First-principles data

Task: estimate the MS2 result for spessartine (Al₂Mn₃Si₃O₁₂).
Answer: average volume per atom 9.8 A^3/atom
Experimentally, it has a volume of 9.78 Å³/atom (156 K, diffraction).

Q: What does HSE06+D3 give for forsterite (Mg₂SiO₄) in Pnma?
A: The calculated smallest direct band-gap energy Eg,dir is 6.91 eV.
Experiment gives Mg2SiO4 (Pnma) a band gap of 7.8 eV (forsterite).

Q: What does HSE06+D3 give for Nd₂Te₃ (neodymium telluride) in Pnma (remark: 4f levels left out)?
A: The calculated energy band gap is 0.19 eV.
In the lab, Nd2Te3 (Th3P4 type, I-43d) shows a band gap of 0.6 eV.

Task: estimate the HSEsol result for BaY₂CuO₅ (barium yttrium copper oxide) in Pnma (remark: in its own antiferromagnetic order).
Answer: net magnetization 0.00 μ_B/atom

Q: What does rev-vdW-DF2 give for pyrite-type NiS2 in Pa-3?
A: The m_spin(Ni) is 0.51 μ_B.
In the lab, it shows an ordered moment of 1.17 μB (for Ni, 4.2 K, neutron powder diffraction).

Q: What does GGA-PBE give for Ba₂GdInTe₅ (barium gadolinium indium telluride) in Cmc2₁?
A: The m_spin(Gd) is 6.91 μ_B.

Q: What does r2SCANh give for PbHfO3 in Pbam?
A: The optical permittivity ε_opt is 5.23.

Task: estimate the HSEsol result for cochromite (Cr₂CoO₄).
Answer: lattice parameter along the a axis 8.252 angstrom
Experiment gives it a = 8.34 Å (H1_1 (spinel type), diffraction).

Q: What does r2SCAN+D3 give for spinel Fe₂ZnO₄ in Fd3̄m?
A: The E_form is -1.65 eV per atom.
In the lab, it shows a formation enthalpy of -279.8 kcal/mol (298 K).

Task: estimate the GGA-PBE result for tetragonal CeC2 in I4/mmm.
Answer: lattice parameter along the a axis 3.773 angstrom and cell length c 6.315 angstrom
When CeC2 (I4/mmm) is measured, a = 3.878, c = 6.488 Å (diffraction).

Q: What does B3LYP give for B1 CsH?
A: The E_form is -0.25 eV per atom.
When it is measured, the formation enthalpy is -0.26 eV/atom (298 K).

Task: estimate the r2SCAN+D3 result for UO₂ (uranium oxide) in Fm3̄m.
Answer: m_spin(U) 1.66 μ_B
Measurements on it find an ordered moment of 1.74 μB (fluorite, for U).

Task: estimate the DFT-LDA result for cubic Sc₂O₃.
Answer: K0 194 GPa
When Sc2O3 (Ia-3) is measured, the bulk modulus is 154 GPa.

Task: estimate the revPBE result for ZnCr₂O₄ (zinc chromium oxide) in Fd3̄m (remark: of the electrons alone, at long wavelengths).
Answer: refractive index n 2.43 and birefringence 0.000

Q: What does BLYP give for Th₃N₄ (thorium nitride) in R3̄m?
A: The lattice parameter along the a axis is 3.913 angstrom and the cell length c is 28.208 angstrom.
Measurements on Th3N4 (R-3m) find a = 3.871, c = 27.385 Å (Al4C3 type, 298 K, X-ray powder diffraction).

Task: estimate the r2SCAN meta-GGA result for InVO4 in Cmcm.
Answer: cohesive energy (Ec) 5.35 eV per atom

Q: What does r2SCANh give for 2-MnP₄?
A: The average volume per atom is 14.4 A^3/atom.
Experiment gives MnP4 (P-1) a volume of 14.61 Å³/atom (diffraction).

Task: estimate the r2SCANh result for FePS₃ in C2/m (lattice parameters and atomic positions from r2SCAN+rVV10).
Answer: calculated energy band gap 1.99 eV

Task: estimate the PBE+D3 result for PrFe4P12 in Im-3.
Answer: average volume per atom 13.6 A^3/atom
Experiment gives PrFe4P12 (Im-3) a volume of 14.03 Å³/atom (diffraction).

Q: What does AM05 give for filled skutterudite CeFe4P12 in Im-3?
A: The calculated energy band gap is 0.45 eV.
In experiments on it, the optical gap is 0.23 eV (filled skutterudite, optical).

Task: estimate the r2SCAN+D4 result for NaCl-type DyAs.
Answer: lattice parameter along the a axis 5.785 angstrom
Measurements on DyAs (Fm-3m) find a = 5.794 Å (NaCl type).

Task: estimate the r2SCANh result for åkermanite (MgCa₂Si₂O₇).
Answer: K0 99 GPa
In experiments on it, the bulk modulus is 93.5 GPa (powder, synchrotron X-ray diffraction).

Q: What does r2SCAN0 give for perovskite CoKF₃ in Pm3̄m?
A: The m_spin(Co) is 2.66 μ_B.
When it is measured, the ordered moment is 3.3 μB (perovskite, for Co).

Q: What does BEEF-vdW give for GaN (gallium nitride)?
A: The E_form is -0.40 eV per atom.
When GaN (P63mc) is measured, the formation enthalpy is -160 kJ/mol.

Task: estimate the LAK result for CdI2-type VCl₂ in P3̄m1.
Answer: E_form -1.89 eV per atom
Experiment gives VCl2 (P-3m1) a formation enthalpy of -108 kcal/mol (298 K).

Task: estimate the r2SCAN0 result for TlTaS₃ (thallium tantalum sulfide) in Pnma (based on the r2SCAN crystal structure).
Answer: calculated energy band gap 1.92 eV
In experiments on it, the band gap is 0.78 eV (chain structure of edge-sharing double octahedra, powder, optical measurement).

Q: What does r2SCAN+rVV10 give for wurtzite-stannite MgCu₂SiS₄?
A: The lattice parameter along the a axis is 7.518 angstrom, the unit cell dimension b is 6.379 angstrom and the cell length c is 6.153 angstrom.
In experiments on it, a = 7.563, b = 6.448, c = 6.179 Å (single crystal, single-crystal X-ray diffraction, on the paper's own axes).

Q: What does r2SCAN meta-GGA give for D03 GaFe₃?
A: The average volume per atom is 12.2 A^3/atom.
In the lab, GaFe3 (Pm-3m) shows a volume of 12.45 Å³/atom (diffraction).

Q: What does MACE-MPA-0 (a learned potential that was trained on PBE), at its own relaxed structure and not DFT's give for Heusler MnCo₂Ge?
A: The E_form is -0.24 eV per atom.
Measurements on it find a formation enthalpy of -126.4 kJ/mol (powder, 298 K, high-temperature direct synthesis calorimetry).

Task: estimate the r2SCAN+D3 result for KTaO3 in Pm-3m.
Answer: longitudinal elastic wave velocity 7.49 km/s, shear sound velocity 4.41 km/s and Debye temperature TD 620 K
As measured, it has a Debye temperature of 594 K (cubic perovskite, from elastic constants).

Task: estimate the SCAN result for B2 TiOs in Pm-3m.
Answer: E_form -0.89 eV per atom

Task: estimate the r2SCAN+D3 result for C1b SnPtMn (remark: D3 may have made this false).
Answer: E_form -0.54 eV per atom